Calculated properties

formula  symmetry  expt.  method  remark  volume per atom [Å3/atom]
B8Fe7Mn  #8  -  PET-OMat-S (machine-learned potential)  -  8.0
Ag2SbF8  C2/m  -  r2SCAN  -  15.3
InO8ScW2  #164  -  PBEsol  -  17.8
AgAl2CuSe4  #38  -  PBEsol+D3(BJ)  -  22.5
Be4BiP6SbSn4  #1  -  PBEsol  doubtful: it relaxed to a cell whose proportions differ from the given one's by over 8%  21.5
SrIn2O4  Fd-3m  SrIn2O4 (Pnma): volume 13.10 Å³/atom (diffraction)  r2SCANh  -  15.0
AgCu9  #83  -  SevenNet-l3i5 (machine-learned potential)  -  12.5
AsIrTe  #198  -  MS2  -  19.4
H2S2Sr  #164  -  PET-OMat-S+D3(BJ) (machine-learned potential)  -  21.1
Mn5FeCo4  P4/mmm  -  MEAM (force field)  -  11.5
SSe5Zr3  #8  -  r2SCAN+rVV10  -  25.3
AlIn3SbTe3  #71  -  PBEsol  -  27.6
ScPt3Al2  P63/mmc  -  PET-MAD-S 1.6 (machine-learned potential)  -  16.0
Sr3CaIr2Rh6  R3m  -  PET-OMAD-S (machine-learned potential)  -  18.1
Cd3HgMgSeTe4  #8  -  MACE-MPA-0+D3(BJ) (machine-learned potential)  -  33.6
FeHgPd6  #123  -  PET-OMat-S (machine-learned potential)  -  15.6